DFT results

crystal; space group; system; functional; remark; result; measured
monoclinic lanthanum niobate; P2/c, monoclinic; (010) face, 11.3 Å thin film; r2SCAN; -; E_vac − E_VBM 7.0 eV; -
Ir2YO6; P-31m; -; HISS; doubtful: this method may have relaxed the cell to another structure than the given one; "electronic density of states near the Fermi level (within about 0.4 eV) 0.077 states/eV per atom; spin polarisation in the vicinity of the Fermi level -99.91 %"; -
hexagonal Y3CuGeS7; P6_3, hexagonal; substitutional Se on the S site (Se_S) (site 2 of 3), on 1 of 28 sublattice sites; HSE06; -; "computed maximum bandgap in the neighbourhood of the Fermi energy 2.803 eV; computed E_LUMO − E_HOMO 2.803 eV"; undoped Y3CuGeS7 (hexagonal, P63): band gap = 2.12 eV (approximate value)
cubic calcium aluminum oxide Ca3AlO; Pm-3m, cubic; substitutional Fe on the Al site (Fe_Al), doped with 12.5% iron; r2SCAN; doubtful; ⟨dNN⟩ (dopant site, 12-fold coordination) 3.423 Å; -
A-site-ordered perovskite GdMn4Cu3O12; -; -; r2SCAN; -; "electronic density of states near the Fermi level (within about 0.4 eV) 0.189 states/eV per atom; spin polarisation in the vicinity of the Fermi level 20.56 %; maximum atom-resolved spin moment 6.965 μ_B"; -
orthorhombic Mg3S2Se; Immm, orthorhombic; substitutional P on the S site (P_S), on 1 of 18 sublattice sites; PBEsol; -; "cell spin magnetic moment 1 μ_B; maximum atom-resolved spin moment 0.349 μ_B"; -
tetragonal beryllium cadmium oxide BeCdO2; I-42d, tetragonal; -; PBEsol+SOC; -; "computed maximum bandgap in the neighbourhood of the Fermi energy 1.442 eV; computed E_LUMO − E_HOMO 1.442 eV"; -
SrTa2O6; P-31m; (11-20) surface, 10.6 Å film; MACE-MPA-0 (machine-learned potential); -; E_surf 0.8 J m-2; -
orthorhombic La5Si2Sb; Fmmm, orthorhombic; neutral missing Sb atom (V_Sb), 32-site supercell, all Δμ = 0 relative to the elemental phases; r²SCAN+SOC; doubtful: it includes the strain energy of another functional's geometry; energy of formation 4.2 eV; -
orthorhombic calcium palladium aluminum silicide CaPdAl2Si; Fmm2, orthorhombic; -; PET-MAD-S 1.6 (machine-learned potential); -; bulk elastic modulus 86 GPa; -
wurtzite magnesium telluride; P6_3mc, hexagonal; -; r2SCAN; -; "length of lattice vector a 4.573 Å; unit-cell parameter c 7.450 Å"; a = 4.54, c = 7.395 Å
Ti3FeN; Cmcm; (110) surface, 11.4 Å film; r²SCAN+rVV10; -; electronic density of states near the Fermi level (within about 0.2 eV) 0.730 states/eV per atom; -
orthorhombic Sc2Cu2Hf2AsS7; Pmc2_1, orthorhombic; pair in the far arrangement; r²SCAN+SOC; doubtful: the cell, or its vacuum, may be too small for this result; pair interaction energy (negative = attractive) -0.026 eV; -
SrRhAuGa2; P4/nmm; (110) surface, 4.4 Å film; PBEsol; -; WF 3.9 eV; -
InAlS2; I4/mcm; (100) surface, 11.7 Å film; PET-MAD-S 1.6 (machine-learned potential); -; E_surf 0.1 J m-2; -
Ag4Zn2Ga5; C2/m; -; r2SCAN; -; electronic density of states near the Fermi level (within about 0.4 eV) 0.297 states/eV per atom; -